Calculated properties

Q: What does the study of adsorption in HSE06+D4 (starting from r2SCAN's structures) give for the (001) surface of Hf4ZrN6 in Cmcm?
A: The adsorption energy of CO by HSE06+D4 is -0.99 eV.

Task: estimate the r2SCAN meta-GGA result for Pm3Ag2 in P4/mmm.
Answer: energy of formation -0.2 eV/atom

Q: What does r2SCAN+rVV10 give for the AgInTe2(0 0 1) surface in P-4m2?
A: The ionization energy is 5.2 eV.

Task: estimate the r2SCAN+rVV10 result for half-Heusler TiNiSn in F-43m.
Answer: bulk modulus 141 GPa
As measured, it has a bulk modulus of 124.9 GPa.

Task: estimate the r2SCAN+rVV10 result for ordered Mg0.5Hg0.25Cd0.25Se in Pmn21.
Answer: bulk modulus 52 GPa

Task: estimate the HSE06+MBD-FI (on r2SCAN+D4's structures) result for NbS3-I in P-1 (scheme: MBD-FI, parts: layers).
Answer: exfoliation energy in HSE06+MBD-FI 17.2 meV/Å²

Task: estimate the r2SCANh result for ordered ZnGe0.9375Si0.0625O3 in R3.
Answer: calculated band gap with spin-orbit coupling 4.34 eV, density 6.26 g/cm³ and energy above competing phases 25 meV/atom

Q: What does RPBE give for the MnIr5(0 0 1) surface in P2/m (remark: on (001), next to Ir)?
A: The energy of H2's fragments side by side in RPBE is -0.43 eV.